Task: estimate the PBE result for NbZrC2 (R-3m, No. 166).
Answer: V/N 12.1 Å³ per atom

Task: estimate the PBE result for NiCoO2 (R-3m, No. 166) ((0001) in-plane biaxial strain of -2.4%).
Answer: V/N 9.1 Å³ per atom

Q: What does WC give for chalcopyrite zinc tin diarsenide (I-42d, No. 122)?
A: The V/N is 25.4 Å³ per atom.
Measurements on ZnSnAs2 (I-42d) find a volume of 25.04 Å³/atom (diffraction).

Task: estimate the PBEsol result for Zr2W3Hf3C4 (P3m1, No. 156) ((0001) in-plane biaxial strain of +3.6%).
Answer: V/N 15.2 Å³ per atom

Task: estimate the SevenNet-l3i5 (machine-learned potential) result for Hf3Zr2N5 (C2/m).
Answer: V/N 11.9 Å³ per atom

Task: estimate the PET-OMat-S (machine-learned potential) result for In3BAs4 (Pm) (+1.5% uniaxial strain along [010]).
Answer: V/N 25.3 Å³ per atom

Task: estimate the PBEsol result for PtIrSi2 (P2_1/m, No. 11).
Answer: V/N 14.5 Å³ per atom

Task: estimate the PET-OMat-S (machine-learned potential) result for Ni5PtFe6 (P4/mmm, No. 123) (-1.6% [110] uniaxial strain).
Answer: V/N 11.5 Å³ per atom

Q: What does PBE+D3 give for hexagonal zinc telluride (P6_3mc, No. 186)?
A: The V/N is 28.3 Å³ per atom.
Measurements on ZnTe (P63mc) find a volume of 27.59 Å³/atom (diffraction).

Q: What does PBE give for BaSbCl (Cc, No. 9)?
A: The V/N is 38.1 Å³ per atom.

Q: What does PET-OMAD-S+D3(BJ) (machine-learned potential) give for ordered Mg0.2Cd0.8O (Cm, No. 8) (+1% [010] uniaxial strain)?
A: The V/N is 14.9 Å³ per atom.

Q: What does PET-MAD-S 1.6 (machine-learned potential) give for MoW2Si6 (C222, No. 21) ((010) in-plane biaxial strain of -0.5%)?
A: The V/N is 13.2 Å³ per atom.